Simulation summary

| Crystal | Symmetry | System | Functional | Remark | Result | measured |
|---|---|---|---|---|---|---|
| tetragonal Li4IrCu | I422 | - | DFT (PBEsol) | - | formation energy per atom 0.0 eV/atom | - |
| hexagonal Ti4AgInN2 | P-6m2 | - | PET-OMat-S (machine-learned potential) | - | compression modulus 131 GPa | - |
| monoclinic mercury(II) cyanamide | P21/c | biaxially strained by -1.5% in the (010) plane | rVV10 | - | lowest zone-centre optic mode frequency (negative when imaginary) 30.81 cm^-1 | - |
| orthorhombic Sr2MoH2 | Fmmm | - | HISS | - | net magnetization 1.1 μ_B/atom | - |
| orthorhombic mercury(II) fluoride | Pnma | - | PBEsol+D3(BJ) | - | atomic volume 13 A^3/atom | HgF2 (Fm-3m): volume 14.17 Å³/atom (diffraction) |
| triclinic Mg6SO3Se2 | P1 | biaxially strained by +1% in the (100) plane | DFT (PBEsol) | - | atomic volume 17 A^3/atom | - |
| RuPt3 | Pmmm | - | PET-OMAD-S (machine-learned potential) | - | formation energy per atom 0.0 eV/atom | - |
| La3Y2LuSb3Bi3 | Cm | - | MACE-MPA-0 (machine-learned potential) | - | lowest zone-centre optic mode frequency (negative when imaginary) 55.10 cm^-1 | - |
| tetragonal ordered HfSiTe0.5Se0.5 | P4mm | - | DFT (PBEsol) | - | density of states within about 0.2 eV of the Fermi energy 0.091 states/eV per atom; Hill-averaged shear modulus GH 63.94 GPa; E_Hill 152.2 GPa; single-crystal elastic constant C11 224.1 GPa; single-crystal elastic constant C12 58.17 GPa; single-crystal elastic constant C13 55.63 GPa | - |
| cubic Mg3Ca | Pm-3m | keeping the Mg3Y lattice | HSE06 hybrid DFT | without LO-TO splitting | maximum zone-center phonon frequency (no LO-TO splitting) 245 cm^-1 | - |
| rhombohedral AgH3N3C3O3Cl | R3m | - | AM05 | doubtful | electron band mass 3.93 mₑ | - |
| Hf2NS | P63/mmc | - | WC | - | atomic volume 14 A^3/atom | - |
| orthorhombic BeZn3SeTe2S | Pmm2 | - | DFT (PBEsol) | - | formation energy per atom -0.5 eV/atom | - |
| tetragonal CuAgGaBO4 | I-4 | - | r2SCAN meta-GGA | without LO-TO splitting | maximum zone-center phonon frequency (no LO-TO splitting) 863 cm^-1 | - |
| rhombohedral Ti2GaN | R3m | - | DFT (PBEsol) | - | single-crystal elastic constant C13 99.39 GPa; single-crystal elastic constant C33 309.3 GPa; single-crystal elastic constant C44 119.3 GPa; VRH Poisson's ratio 0.220; polycrystalline P-wave velocity 7.440 km s⁻¹; transverse elastic wave velocity in the polycrystal 4.458 km s⁻¹ | - |
| monoclinic Ag2AcLaSe4 | P2/m | - | DFT (PBEsol) | - | orientationally averaged electronic relative permittivity εr,∞ 9.761; long-wavelength refractive index n∞ averaged over polarisation directions 3.124 | - |
| hexagonal lead(II) telluride | P63/mmc | +0.8% uniaxial strain parallel to [11-20] | GFN1-xTB (tight binding) | - | atomic volume 30 A^3/atom | unstrained PbTe (Fm-3m): volume 29.18 Å³/atom (diffraction) |
| Cu2MgGeS2Te2 | Fmm2 | on the lattice of Cu2CdGeS2Te2 | HSE06 hybrid DFT | - | computed electronic band gap 1.0 eV | - |
| K2TiF4Cl2 | C2/m | - | HSE06+BSE | - | ground-state direct-exciton binding energy 2.583 eV; E_opt (first bright exciton) 2.829 eV | - |
| monoclinic ordered Sn0.375Si0.125Ge0.5 | Cm | under 1.5 GPa | DFT-LDA | - | atomic volume 25 A^3/atom | - |
| Re4S5Se3 | Cm | - | rVV10 | - | atomic volume 20 A^3/atom | - |
| double perovskite Ba2LuSbO6 | - | - | DFT (PBEsol) | - | total (electronic + ionic) dielectric constant 24 | - |
| tetragonal ordered Cd0.4Zn0.6Te | I-4m2 | [100]–[001] shear strain: +3.6% | DFT (PBEsol) | - | lowest zone-centre optic mode frequency (negative when imaginary) 31.91 cm^-1 | - |
| tetragonal Mg2ScAl | P4/mmm | - | rVV10 | - | density of states within about 0.2 eV of the Fermi energy 0.568 states/eV per atom; average band velocity magnitude at EF 5.292 10⁵ m/s | - |
| cubic LiTiPdAl | F-43m | - | HSE06 hybrid DFT | - | computed electronic band gap 1.1 eV | - |
| cubic TiPtCuIn | F-43m | keeping the TiNiCuIn lattice | PET-OMat-S (machine-learned potential) | - | lowest zone-centre optic mode frequency (negative when imaginary) 124.5 cm^-1 | - |
| rhombohedral ordered In0.2Ga0.2Al0.6N | R3m | - | PET-MAD-S 1.6 (machine-learned potential) | - | lowest zone-centre optic mode frequency (negative when imaginary) 75.79 cm^-1 | - |
| trigonal Zn2Hg4Se5Te | P3m1 | - | Stillinger-Weber (force field) | - | atomic volume 27 A^3/atom | - |
| CuBSe2 | C2/m | - | r2SCAN meta-GGA | - | average bond length from Cu to its 4 closest atoms 2.457 Å | - |
| InAl4Sb5 | I-4m2 | -1.6% biaxial strain in the (001) plane | HSE03 | - | computed electronic band gap 1.4 eV | - |
| tetragonal Nb2Al | I4/mcm | - | HSE06 hybrid DFT | - | density of states within about 0.2 eV of the Fermi energy 0.523 states/eV per atom | - |
| rhombohedral Y2CS | R3m | biaxially strained by -0.75% in the (11-20) plane | DFT (PBEsol) | - | computed electronic band gap 0.2 eV | - |